{"formula": "MgMoO4", "sg": "F-43m, cubic", "xc": "r²SCAN", "bulk modulus [GPa]": 57}
{"formula": "SbO(AsO4)", "sg": "C2/c, monoclinic", "xc": "r2SCAN+rVV10", "magnetic moment [μB per atom]": 0.00}
{"formula": "Ti2MoFe6", "sg": "R-3m, rhombohedral", "case": "double counting: fixed, bands: pbesol, kelvin: 600", "xc": "PBEsol+DMFT at 600 K with a fixed double counting, paramagnetic", "paramagnet's gap by DMFT [eV]": 0.0, "mass enhancement by DMFT": 1.99, "electronic heat capacity coefficient γ by DMFT, per formula unit [mJ/(mol K²)]": 76.7, "paramagnet's largest lasting local moment along one axis by DMFT [μB]": 0.96, "largest instantaneous local moment along one axis by DMFT [μB]": 2.04}
{"formula": "CrFe3As3", "sg": "C2/m, monoclinic", "xc": "r2SCAN+rVV10", "density [g/cm³]": 7.04, "energy above competing phases [meV/atom]": 111, "cohesive energy [eV/atom]": 4.04, "states at Fermi level [per eV per atom]": 0.41}
{"formula": "Ga8Si", "sg": "C2/m, monoclinic", "xc": "r²SCAN", "magnetic moment [μB per atom]": 0.00}
{"formula": "Ni2Sb2Se5", "sg": "C2/m, monoclinic", "xc": "r2SCAN+rVV10", "largest atomic moment [μB]": 1.28, "magnetisation [T]": 0.00}
{"formula": "Pd3AgSe", "sg": "Pa-3, cubic", "xc": "PBEsol+DMFT at 600 K with a fixed double counting, paramagnetic", "paramagnet's gap by DMFT [eV]": 0.0, "mass enhancement by DMFT": 1.06, "electronic heat capacity coefficient γ by DMFT, per formula unit [mJ/(mol K²)]": 3.0, "largest instantaneous local moment along one axis by DMFT [μB]": 0.68, "paramagnet's largest lasting local moment along one axis by DMFT [μB]": 0.02}
{"formula": "LiCo3C", "sg": "Pm-3m, cubic", "xc": "r²SCAN", "largest atomic moment [μB]": 1.55, "magnetisation [T]": 1.00, "size of the spin polarisation at Fermi level [%]": 32, "lead of parallel spins over the best other order [meV per magnetic atom]": 7.3}
{"formula": "ZnGeP2", "sg": "P-4m2, tetragonal", "xc": "HSE", "calculated band gap [eV]": 0.93, "observed": "ZnGeP2 (chalcopyrite, I-42d): band gap = 2.2 eV (298 K)"}
{"formula": "TiAsTe", "sg": "Immm, orthorhombic", "xc": "r2SCAN+rVV10", "magnetic moment [μB per atom]": 0.00}
{"formula": "YTh3Cr8Al6C6", "sg": "Cm", "xc": "r²SCAN", "formation energy [eV per atom]": -0.30}
{"formula": "Fe2In2Th4AsPO10", "sg": "P4mm, tetragonal", "xc": "r²SCAN", "density [g/cm³]": 7.85, "energy above competing phases [meV/atom]": 117, "cohesive energy [eV/atom]": 6.43, "states at Fermi level [per eV per atom]": 0.03}
{"formula": "Hf3SiC2", "sg": "P63/mmc", "case": "(0001) surface", "xc": "r²SCAN", "surface energy [J/m²]": 2.45}
{"formula": "CoF2", "sg": "Pbcn, orthorhombic", "xc": "r2SCAN+rVV10", "largest atomic moment [μB]": 2.60, "magnetisation [T]": 0.00, "lead of parallel spins over the best other order [meV per magnetic atom]": -21, "observed": "CoF2 (P42/mnm): ordered moment = 2.57 μB (for Co, at a low temperature)"}
{"formula": "Nb2VO4", "sg": "P1, triclinic", "xc": "r2SCAN+U", "density [g/cm³]": 5.59}
{"formula": "VOBr", "sg": "Pmmn, orthorhombic", "case": "(001) facet", "xc": "r2SCAN+rVV10", "surface energy [J/m²]": 0.13}
{"formula": "Ni2In2O5", "sg": "P-3, trigonal", "xc": "r2SCAN+U", "density [g/cm³]": 6.91, "energy above competing phases [meV/atom]": 84}
{"formula": "Li2BeC3", "sg": "Pmma, orthorhombic", "case": "(100) facet", "xc": "r²SCAN", "work function [eV]": 2.50}
{"formula": "Mg2VO3", "sg": "P-3m1, trigonal", "xc": "r2SCANh", "largest atomic moment [μB]": 2.16, "magnetisation [T]": 0.00, "lead of parallel spins over the best other order [meV per magnetic atom]": -299}
{"formula": "Li4AsH", "sg": "Cmc21", "xc": "r2SCAN+rVV10", "density [g/cm³]": 2.26, "energy above competing phases [meV/atom]": 17, "cohesive energy [eV/atom]": 2.67}
{"formula": "La3GaP4", "sg": "Pnma", "xc": "r2SCAN+rVV10", "density [g/cm³]": 5.07, "energy above competing phases [meV/atom]": 83, "cohesive energy [eV/atom]": 5.15, "states at Fermi level [per eV per atom]": 0.02}
{"formula": "AlSi3N5", "sg": "P21/c, monoclinic", "xc": "r²SCAN", "density [g/cm³]": 3.13, "energy above competing phases [meV/atom]": 50, "cohesive energy [eV/atom]": 5.93}
{"formula": "NaZnBi", "sg": "F-43m, cubic", "xc": "r2SCAN+rVV10", "magnetic moment [μB per atom]": 0.00}
{"formula": "K5Ag8ScF32", "sg": "P422, tetragonal", "case": "(110) facet", "xc": "r²SCAN", "ionization energy [eV]": 8.11}